Na2W2O7 (sodium ditungstate) (space group Cmc2_1, #36); r²SCAN; calculated least direct gap 2.88 eV
Fe2VSe3 (iron vanadium selenide) (space group P2_1/m, #11); r2SCAN+rVV10; calculated least direct gap 0.23 eV
K3Cu3As2 (potassium copper arsenide) (space group R-3m, #166); HSE; calculated least direct gap 2.06 eV
AgIrS2 (silver iridium sulfide) (space group P2_1/m, #11); HSE; calculated least direct gap 2.11 eV; calculated band gap with spin-orbit coupling 1.82 eV
pyrochlore neodymium zirconate; HSE (remark: 4f levels left out); calculated least direct gap 5.18 eV; calculated band gap with spin-orbit coupling 5.12 eV
CuMo2O7 (copper molybdenum oxide) (space group P2/c, #13); HSE; calculated least direct gap 3.68 eV; density 3.83 g/cm³; energy above competing phases 37 meV/atom
ZrGeTe3 (space group Pnma, #62); HSE; calculated least direct gap 0.45 eV; calculated band gap with spin-orbit coupling 0.30 eV
pyrite-type SnN2; HSE; calculated least direct gap 2.59 eV; calculated band gap with spin-orbit coupling 2.33 eV
MgSnF4 (magnesium tin fluoride) (space group C2, #5); HSE; calculated least direct gap 4.49 eV; calculated band gap with spin-orbit coupling 4.42 eV
chalcopyrite silver gallium sulfide (space group I-42d, #122); HSE; calculated least direct gap 2.29 eV; calculated band gap with spin-orbit coupling 2.28 eV; vs measured: band gap = 2.64 eV (optical absorption edge), band gap = 2.62 eV (298 K)
Li4Mn(BO3)2 (space group Pnnm); HSE; calculated least direct gap 4.88 eV; density 2.76 g/cm³; energy above competing phases 13 meV/atom
Sr2SnO4 (strontium orthostannate) (space group Cmce, #64); HSE; calculated least direct gap 4.81 eV; density 5.73 g/cm³; energy above competing phases -11 meV/atom; vs measured: optical gap = 4.6 eV (roughly, at an unstated temperature, by optical absorption)